Simulation summary

CsCl-type YAl, neutral Al monovacancy (V_Al), 32-atom cell by DFT (LDA) => density of states N(E) averaged over approximately E_F ± 0.4 eV 0.520 states/eV per atom
tetragonal magnesium indium selenide in P-42m, neutral Mg monovacancy (V_Mg), 28-atom cell by DFT-r2SCAN => average nearest-neighbor outward relaxation at the defect site -0.467 angstrom, largest displacement of a host atom 0.638 angstrom
orthorhombic Nb5W in Cmmm, neutral Nb monovacancy (V_Nb) (next to 8 Nb), 24-atom cell by DFT-r2SCAN => average nearest-neighbor outward relaxation at the defect site -0.082 angstrom, largest displacement of a host atom 0.097 angstrom
tetragonal Y5InGa2 in I4/mcm by DFT-PBEsol (remark: doubtful: it relaxed to a cell whose proportions differ from the given one's by over 8%) => density of states N(E) averaged over approximately E_F ± 0.4 eV 1.044 states/eV per atom
1T-niobium disulfide by r2SCAN+D3(BJ) => a-axis lattice constant 3.366 angstrom, unit-cell parameter c 5.871 angstrom, density ρ 4.526 g cm⁻³, mean nearest-neighbor separation 2.471 angstrom, average nearest-neighbor distance around Nb (CN = 6) 2.471 angstrom; vs experiment: NbS2 (P-3m1): a = 3.42, c = 5.938 Å (film, 293 K, synchrotron powder XRD); NbS2 (rhombohedral, R3m): density 4.4 g/cm³ (298 K)
TiRh3 in Pm-3m, Zn substituting for Rh, 1 in 24 by vdW-DF3-opt1 (remark: doubtful: it includes the strain energy of another functional's geometry) => substitution energy -0.03 eV
orthorhombic In3Al2N2P3 in Imm2, (100)-oriented surface, 5.6 Å film by HSE12s => ionization energy 5.34 eV
orthorhombic InAl3P3As in Pmm2 by HISS => calculated widest DOS gap near the Fermi level E_F 2.342 eV, calculated occupied-unoccupied gap 2.342 eV
ScAuGa in P63/mmc, neutral Au-on-Ga antisite, 36-atom cell by DFT-r2SCAN => average nearest-neighbor outward relaxation at the defect site 0.145 angstrom, largest displacement of a host atom 0.203 angstrom
monoclinic Cd2Zn3S2Te3 in Cm, In substitutional on Cd (In_Cd) (next to 4 Te), 1 in 6 by DFT-HSE06 => calculated widest DOS gap near the Fermi level E_F 0.866 eV, calculated occupied-unoccupied gap 0.000 eV
L12 Pt3In in Pm-3m, Ge substituting for Pt, 1 in 24 by r2SCAN+SOC => density of states N(E) averaged over approximately E_F ± 0.4 eV 0.472 states/eV per atom
rhombohedral CrSb3Se8 in R-3m by revTPSS => density of states N(E) averaged over approximately E_F ± 0.4 eV 0.311 states/eV per atom, spin polarization near the Fermi level -0.35 %, maximum site-projected spin moment 2.662 μ_B
hexagonal ScHfPt4In2 in P-6m2, W substitutional on Hf (W_Hf), 1 in 4 by DFT-r2SCAN => substitution energy 3.61 eV
monoclinic Ba3Ag4Sn2 in C2/m, (110)-oriented surface, 8.9 Å film by DFT-PBEsol => density of states N(E) averaged over approximately E_F ± 0.2 eV 0.834 states/eV per atom
orthorhombic NbV2C in Cmcm by DFT-HSE06 (remark: doubtful: it includes the strain energy of another functional's geometry) => E_f -0.52 eV/atom
IrRh2Co4 in C2/m, (100) surface, 8.5 Å film by HSE12s (remark: doubtful: it includes the strain energy of another functional's geometry) => surface energy σ 1.82 J m⁻²
Ti2MoPd in Fm-3m, (110) surface, 4.4 Å film by DFT-PBEsol => E_vac − E_F 4.35 eV
In3Ga2P4Sb in R3m, (11-20) surface, 4.1 Å film by PET-OMAD-S (machine-learned potential) => surface energy σ 0.48 J m⁻²
InGaS2 in I4/mcm, Hg substituting for Ga, 1 in 8 by AM05 (remark: doubtful: it includes the strain energy of another functional's geometry) => substitution energy 1.39 eV
monoclinic Bi2Sb2Se3Te3 in P2/m, sheet, 1 layer by rVV10 => cleavage energy E_cl 0.43 J m⁻²
tetragonal VWGe4 in P4/mmm, (110)-oriented surface, 4.6 Å film by PBEsol+DMFT => largest local d moment surviving at long times in the paramagnet 1.353 μ_B, maximum short-time (τ = 0) d-shell moment 2.334 μ_B, quasiparticle mass enhancement factor m*/m_b 1.723
TaMo6 in R-3m, (0001) surface, 12.7 Å film by DFT-r2SCAN => E_vac − E_F 4.02 eV
orthorhombic Zr2TaGe6 in C222, (001)-oriented surface, 6.9 Å film by DFT-HSE06 => calculated band-gap energy 0.00 eV
orthorhombic Ba2HgP2 in Cmc2_1 by MACE-MPA-0 (machine-learned potential) => elastic Debye temperature θ_D 192.3 K
FeCuO3 in R-3 by PET-OMat-S+D3(BJ) (machine-learned potential) (remark: not the ground state) => elastic tensor component C44 83.26 GPa, ν (Hill average) 0.315, v_L (polycrystal) 7.150 km s⁻¹, polycrystalline transverse sound velocity 3.718 km s⁻¹, elastic Debye temperature θ_D 575.0 K
SnSi4C2Ge3 in Imm2, (100) surface, 5.2 Å film by DFT-HSE06 => E_vac − E_F 4.65 eV
calcium metagermanate perovskite in Pnma, H substitutional on O (H_O) (5-fold site), 4.17% H by DFT (LDA) => calculated widest DOS gap near the Fermi level E_F 2.345 eV, calculated occupied-unoccupied gap 0.000 eV
cubic Ta6AlGe in Pm-3 by DFT-r2SCAN => a-axis lattice constant 5.163 angstrom
cubic MgRhPdGa in F-43m, neutral Rh monovacancy (V_Rh), 32-atom cell by r2SCAN+D3(BJ) => density of states N(E) averaged over approximately E_F ± 0.4 eV 0.351 states/eV per atom
sigma-nickel pyrophosphate, (010)-oriented surface, 14.7 Å film by DFT-HSE06 (remark: not the ground state) => maximum site-projected spin moment 1.787 μ_B
monoclinic In6P3AsSb2 in Pm, neutral In monovacancy (V_In) (site 4 of 6), 24-atom cell, from the pure elements by GAM (remark: doubtful: it includes the strain energy of another functional's geometry) => E_f 2.18 eV
monoclinic In3Ga2P2Sb3 in C2, Si substitutional on Ga (Si_Ga), 1 in 6 by DFT-r2SCAN => a-axis lattice constant 13.64 angstrom, b-axis lattice constant 6.153 angstrom, unit-cell parameter c 9.594 angstrom, average distance from the impurity site to the 4 nearest atoms 2.535 angstrom, volumetric strain based on volume per atom 0.606 %